{"formula": "intermetallic PtAg5", "case": "thin film exposing the (10-10) face, t_film ≈ 13 Å, surface ∥ parent {11-20}_hex, Au replacing the outermost Ag", "xc": "BLYP", "WF [eV]": 4.5}
{"formula": "intermetallic AgZn2Ga", "sg": "R3m, No. 160", "case": "substitutional In impurity at the Zn site (site 1 of 2), 12.5% In doping", "xc": "HISS", "DOS near E_F (about ±0.4 eV) [states/eV per atom]": 0.263}
{"formula": "intermetallic Fe5CoNi4", "sg": "P4/mmm, No. 123", "xc": "hybrid DFT (HSE06)", "DOS near E_F (about ±0.4 eV) [states/eV per atom]": 0.539, "DOS spin polarization near E_F [%]": -64.27, "largest atomic spin magnetic moment [Bohr magnetons]": 3.262}
{"formula": "GaPO2S2", "sg": "P1, No. 1", "case": "substitutional Sb impurity at the S site (site 1 of 2), 1 in every 12 substituted", "xc": "hybrid DFT (HSE06)", "a-axis length [Å]": 5.160, "unit-cell parameter b [Å]": 5.423, "c-axis lattice parameter [Å]": 5.562, "⟨d_NN⟩ (dopant site, 2-fold coordination) [Å]": 2.558, "volumetric strain based on volume per atom [%]": 2.966}
{"formula": "intermetallic VCo8", "sg": "I4/mmm, No. 139", "xc": "MACE-MPA-0 (machine-learned potential)", "volume [Å3/atom]": 11}
{"formula": "lanthanum nickel germanide (LaNiGe)", "sg": "P6_3/mmc, No. 194", "case": "(11-20) surface plane, film thickness 4.1 Å", "xc": "hybrid DFT (HSE06)", "theoretical band gap [eV]": 0.0}
{"formula": "hafnium iridium germanide (HfIrGe)", "sg": "P6_3mc, No. 186", "case": "(11-20) surface plane, film thickness 10.6 Å", "xc": "MS-B86bl", "theoretical band gap [eV]": 0.0, "experimental value": "bulk HfIrGe (Pnma): band gap = 0 eV (a metal, no gap)"}
{"formula": "intermetallic Hf2MoGa5", "sg": "I4/mmm, No. 139", "case": "neutral Ga antisite on the Hf site, pure-element reservoirs, 32-atom supercell", "xc": "DFT (r2SCAN)", "E_form [eV]": 1.9}
{"formula": "tin silicide (Sn3Si4)", "sg": "C2/m, No. 12", "case": "neutral Si vacancy (site 2 of 4), supercell of 42 atoms, under tin-rich conditions", "xc": "hybrid DFT (HSE06)", "remark": "doubtful: it includes the strain energy of another functional's geometry", "E_form [eV]": 2.6}
{"formula": "wolframite-type FeVO4", "sg": "P2/c", "case": "(001) surface, 9.5 Å film", "xc": "HISS", "remark": "not the ground state", "ionization potential [eV]": 8.6}
{"formula": "Ra2SrCd6As6", "sg": "P-31m", "xc": "DFT (PBEsol)", "volume [Å3/atom]": 27}
{"formula": "barium strontium indium arsenide (Ba2SrIn2As4)", "sg": "P-1, No. 2", "xc": "DD-PBE0", "theoretical widest band gap in the vicinity of the Fermi level [eV]": 0.588, "theoretical energy of the lowest unoccupied state relative to the highest occupied state [eV]": 0.588}
{"formula": "intermetallic Ru3RhAl4", "sg": "P4/mmm, No. 123", "xc": "r²SCAN+SOC", "DOS near E_F (about ±0.2 eV) [states/eV per atom]": 0.590}
{"formula": "intermetallic Fe8Ir", "sg": "C2/m, No. 12", "xc": "EV93", "DOS near E_F (about ±0.4 eV) [states/eV per atom]": 0.797, "DOS spin polarization near E_F [%]": 13.72, "largest atomic spin magnetic moment [Bohr magnetons]": 2.488}
{"formula": "cubic LaMn7O12", "case": "substitutional Co impurity at the Mn site (4-fold site), 1 in every 14 substituted", "xc": "vdW-DF-C09", "remark": "doubtful: it includes the strain energy of another functional's geometry", "substitution energy E_sub [eV]": 1.7}
{"formula": "Nb3Ti3Ge2Si", "sg": "P-62m", "xc": "DFT (r2SCAN)", "DOS near E_F (about ±0.4 eV) [states/eV per atom]": 0.755}
{"formula": "yttrium indium selenide (YInSe3)", "sg": "P3m1, No. 156", "case": "2D form, 1 layer thick", "xc": "DFT (LDA)", "remark": "doubtful", "ionization potential [eV]": 6.8}
{"formula": "YMnSiN", "case": "thin film exposing the (100) face, about 7 Å thick, orientation given in the ordered crystal's axes, with nickel in place of the outermost manganese", "xc": "DFT (PBEsol)", "net magnetization [μB/atom]": 0.2}
{"formula": "intermetallic ScCu2Zn10", "sg": "P-1, No. 2", "xc": "hybrid DFT (HSE06)", "DOS near E_F (about ±0.4 eV) [states/eV per atom]": 0.292}
{"formula": "intermetallic Zr4CuGa", "sg": "P4/mcc, No. 124", "xc": "DFT (r2SCAN)", "density [g/cm3]": 6.975, "mean distance to the closest neighbouring atom [Å]": 2.770, "a-axis length [Å]": 6.716, "c-axis lattice parameter [Å]": 5.259, "Cu–neighbour distance averaged over the 10 closest atoms [Å]": 2.798}
{"formula": "VFe2C", "sg": "Pna21", "xc": "rev-vdW-DF2", "DOS near E_F (about ±0.4 eV) [states/eV per atom]": 0.976, "DOS spin polarization near E_F [%]": -23.20, "largest atomic spin magnetic moment [Bohr magnetons]": 1.469}
{"formula": "barium lanthanum niobium oxide (Ba2LaNbO6)", "sg": "P2_1/c, No. 14", "case": "neutral Nb antisite on the La site, supercell of 40 atoms", "xc": "DFT (PBEsol)", "remark": "doubtful: the moment doesn't fit the electron count, so bands are partly filled on this k-mesh", "cell spin magnetic moment [Bohr magnetons]": 0.806, "largest atomic spin magnetic moment [Bohr magnetons]": 0.255}
{"formula": "molybdenum chromium arsenide (MoCrAs4)", "sg": "Cm, No. 8", "xc": "PET-OMat-S (machine-learned potential)", "volume [Å3/atom]": 16}
{"formula": "Ge4Bi3InTe10", "sg": "Pm, No. 6", "case": "neutral Te vacancy (site 5 of 10), supercell of 36 atoms", "xc": "rVV10", "DOS near E_F (about ±0.4 eV) [states/eV per atom]": 0.278}
{"formula": "barium lanthanum ruthenium oxide (Ba2LaRuO6)", "sg": "R-3, No. 148", "xc": "PBEsol+SOC", "remark": "not the ground state; doubtful: the moment doesn't fit the electron count, so bands are partly filled on this k-mesh", "largest atomic spin magnetic moment [Bohr magnetons]": 1.932, "maximum absolute m_orb over all atomic sites [Bohr magnetons]": 0.032, "experimental value": "Ba2LaRuO6 (P-1): ordered moment = 1.96 μB (powder, for Ru, neutron diffraction)"}
{"formula": "In6Al2P7Sb", "sg": "R3m", "case": "Pb substituting for In (site 2 of 6), 1 in 18", "xc": "DFT (r2SCAN)", "a-axis length [Å]": 4.154, "c-axis lattice parameter [Å]": 82.49, "⟨d_NN⟩ (dopant site, 4-fold coordination) [Å]": 2.721, "volumetric strain based on volume per atom [%]": 0.915}
{"formula": "Ba3SrPd2Ag6Ga8", "sg": "Fmm2, No. 42", "xc": "DFT (r2SCAN)", "volume [Å3/atom]": 23}
{"formula": "Ta2MoGe2Si4", "sg": "C2, No. 5", "xc": "DFT (PBEsol)", "lowest zone-centre optic mode frequency (negative when imaginary) [cm⁻¹]": 114.9}
{"formula": "MoPt2-type WPt2", "case": "substitutional In impurity at the W site, 1 in every 9 substituted", "xc": "PET-OMat-S (machine-learned potential)", "substitution energy E_sub [eV]": 0.5}
{"formula": "InAl4P2As3", "sg": "Cm, No. 8", "xc": "DFT (r2SCAN)", "ΔH_f [eV/atom]": -0.6}
{"formula": "CsYIn2Br6", "sg": "R3", "case": "I substituting for Br (site 1 of 2), 1 in 18", "xc": "hybrid DFT (HSE06)", "remark": "doubtful: it includes the strain energy of another functional's geometry", "substitution energy E_sub [eV]": 0.5}
{"formula": "In2O3", "sg": "Pbcn", "case": "(010) surface, 5.5 Å film", "xc": "SevenNet-0 (machine-learned potential)", "E_surf [J m⁻²]": 1.1}